beta′-AuZn by GGA-PBEsol => density of states within about 0.2 eV of the Fermi energy 0.238 states/eV per atom, mean Fermi speed 14.82 10⁵ m/s
(110) B2 AlRh surface, 8.5 Å thick by GGA-PBE => density of states within about 0.2 eV of the Fermi energy 0.419 states/eV per atom
(100) tetragonal PSnSr surface (P4/nmm), 8.6 Å thick by r²SCAN => density of states within about 0.2 eV of the Fermi energy 0.325 states/eV per atom
CoPt, slab model of the (11-20) surface, film thickness ~8 Å, {110}-oriented with respect to the parent cubic axes, Ir in place of the outermost Co by r²SCAN => density of states within about 0.2 eV of the Fermi energy 0.929 states/eV per atom, spin polarisation near the Fermi level -38.98 %, maximum atom-resolved spin moment 2.186 μB
L12 Pt3Zn (Pm-3m) by GGA-PBE => density of states within about 0.2 eV of the Fermi energy 0.898 states/eV per atom, mean Fermi speed 4.076 10⁵ m/s
(10-10) trigonal N3Sc2V surface (P-3m1), 7.9 Å thick by GGA-PBE => density of states within about 0.2 eV of the Fermi energy 0.446 states/eV per atom
WMoSi4 (C2/m), (100) surface, 7.8 Å film by GGA-PBEsol => density of states within about 0.2 eV of the Fermi energy 0.498 states/eV per atom
CuZn (R-3m) by GGA-PBEsol => density of states within about 0.2 eV of the Fermi energy 0.273 states/eV per atom, mean Fermi speed 11.47 10⁵ m/s
Heusler AlCo2V by WC => density of states within about 0.2 eV of the Fermi energy 0.520 states/eV per atom, mean Fermi speed 2.393 10⁵ m/s, spin polarisation near the Fermi level 84.91 %, maximum atom-resolved spin moment 0.857 μB [experiment: ordered moment 0.92 μB (for Co)]
(110) body-centered cubic Au surface, 4.6 Å thick by PBE+rVV10L => density of states within about 0.2 eV of the Fermi energy 0.330 states/eV per atom
(100) tetragonal AlCuNi surface (I4mm), 4.4 Å thick by GGA-PBEsol (remark: doubtful) => density of states within about 0.2 eV of the Fermi energy 0.574 states/eV per atom
(110) cubic AuGaLi2 surface (F-43m), 8.7 Å thick by r²SCAN => density of states within about 0.2 eV of the Fermi energy 0.268 states/eV per atom